Simulation summary

DFT-r2SCAN predicts that K2RuCl4Br2 (space group I4/mmm) has a volume of 27.6 Å^3/atom.
DFT-HSE06 predicts that Li4MgCdCo2N4 (space group Pm) (remark: not the ground state) has a volume of 10.4 Å^3/atom.
DFT-r2SCAN gives La2PtAuGe4 (space group P-1) a volume of 21.7 Å^3/atom.
DFT-PBEsol predicts that Hf2TiSiGe (space group Pmc21) has a volume of 17.2 Å^3/atom.
SevenNet-0 (machine-learned potential) predicts that Rb2ZrBr6 (space group Fm-3m) has a volume of 36.8 Å^3/atom.
DFT-r2SCAN predicts that RuNi4Al5 (space group P4/mmm) has a volume of 12.1 Å^3/atom.
r²SCAN+D3(BJ) gives TiV5 (space group Cmmm) a volume of 13.6 Å^3/atom.
DFT-r2SCAN gives tetragonal CsReO4 (space group I41/amd) a volume of 21.5 Å^3/atom.
r²SCAN+SOC gives Cu5Sn (space group R32) a volume of 13.1 Å^3/atom.
PET-OMat-S (machine-learned potential) predicts that V4AlSe8 (space group F-43m) has a volume of 20.5 Å^3/atom.
DFT-PBEsol predicts that Cs2MgI4 (space group I4/mmm) has a volume of 44.7 Å^3/atom.
r²SCAN+rVV10 gives Ga2PSb (space group P3m1) a volume of 24.1 Å^3/atom.
MACE-MPA-0 (machine-learned potential) predicts that SrGaN (space group P4/nmm) has a volume of 19.3 Å^3/atom.
Measurements on SnSe (Fm-3m) find a volume of 27.27 Å³/atom (diffraction). PET-MAD-S 1.6 (machine-learned potential) gives NaCl-type SnSe a volume of 27.4 Å^3/atom.
r²SCAN+SOC gives PtIn4Ga (space group P4/mmm) a volume of 23.0 Å^3/atom.
MACE-MPA-0 (machine-learned potential) predicts that Mg2LaPrPt2In6 (space group Pmm2) has a volume of 23.6 Å^3/atom.
r²SCAN+D3(BJ) gives CaCu4Zn4 (space group I4/m) a volume of 15.8 Å^3/atom.
DFT-r2SCAN predicts that Sc4PdNi3 (space group R-3m) has a volume of 16.2 Å^3/atom.
DFT-PBEsol gives GdLaO2 (space group R-3m) a volume of 15.3 Å^3/atom.
PET-MAD-S 1.6 (machine-learned potential) predicts that ordered Cd0.25Zn0.75S (space group Pmn21) has a volume of 20.9 Å^3/atom.
rVV10 gives Hf3ZrSeTe7 (space group Cm) a volume of 30.8 Å^3/atom.
PET-OMat-S (machine-learned potential) gives Ag5Al3 (space group C2/m) a volume of 16.9 Å^3/atom.
When LiFeSi2O6 (C2/c) is measured, the volume is 10.39 Å³/atom (diffraction). DFT-PBEsol gives LiFeSi2O6 pyroxene (space group C2/c) (remark: not the ground state) a volume of 10.5 Å^3/atom.
PET-OMat-S (machine-learned potential) gives Sc6PAs5 (space group C2/m) a volume of 20.4 Å^3/atom.